Computed values

formula  space group  case  method  remark  result  measured
tetragonal VMo2  #139  (0 0 1) surface, t_film = 9.2 Å  r²SCAN  -  mean distance to the nearest neighbour 2.599 Å; distance between the film's outermost nuclei 7.370 Å; shortest distance between two atoms 2.565 Å  -
PdNi4  C2/m  (100) surface, 3.6 Å film  rMS-RPBEl  -  magnetic moment 0.78 μB/atom  -
orthorhombic Ba2Au3CuAs4  #21  -  PBEsol  -  lattice constant a 6.467 Å; lattice constant b 6.499 Å; lattice constant c 10.36 Å  -
Ti2V2W3  R-3m  (10-11) surface, 7.5 Å film  PET-OMat-S (machine-learned potential)  -  surface energy 2.51 J/m2  -
SrAgIn  P-62m  (10-10) surface, 20.2 Å film  EV93  -  work function 2.29 eV  -
monoclinic ZrNbSe4  #10  two-dimensional crystal, layer number N = 1  rVV10  doubtful  work function 5.19 eV  -
trigonal BaSrPt2Ga2  #164  (11-20) surface, t_film = 10.9 Å  r2SCAN+SOC  -  density of states within about 0.2 eV of the Fermi level 0.569 states/eV per atom  -
orthorhombic MoCo2  #63  (0 0 1) surface, t_film = 10.2 Å  HSE06  -  calculated band gap 0.00 eV  -
VTaCSe2  -  substitutional Br impurity at the Se site (next to 3 Ta) in a sheet, x_Br = 12.5%  PBEsol  -  density of states within about 0.4 eV of the Fermi level 0.290 states/eV per atom  -
anti-PbCl2-type Rb2Te  -  (1 1 0) surface, t_film = 9.4 Å  HSE12s+SOC  doubtful: it includes the strain energy of another functional's geometry  surface energy 0.17 J/m2  -
cubic Ti4Cu9Ag3  #221  -  PBEsol  -  density of states within about 0.4 eV of the Fermi level 0.690 states/eV per atom  -
L12 CrPt3  -  -  PBEsol  -  volume 14.4 Å³/atom  volume = 14.52 Å³/atom (diffraction)